Calculated properties

r²SCAN+D4 run on K2NiF4-type Ca2SiO4 (I4/mmm) finished: volume = 10.5 Å³/atom [expt.: Ca2SiO4 (P21/c): volume 12.38 Å³/atom (diffraction)]
DFT (PBEsol) run on HfTiCN (I41md) finished: volume = 10.8 Å³/atom
r2SCAN meta-GGA run on BaAu2P2 (P21/m) (remark: doubtful: this method may have relaxed the cell to another structure than the given one; without LO-TO splitting) finished: highest zone-center phonon = 273 cm-1
PET-OMat-S+D3(BJ) (machine-learned potential) run on tetragonal Cd4ZnS5 (I-4m2) finished: elastic constant C44 = 26.23 GPa, Poisson's ratio (Hill average) = 0.366, longitudinal speed of sound in a polycrystal = 4.287 km/s, transverse speed of sound in a polycrystal = 1.973 km/s, elastic Debye temperature = 229.6 K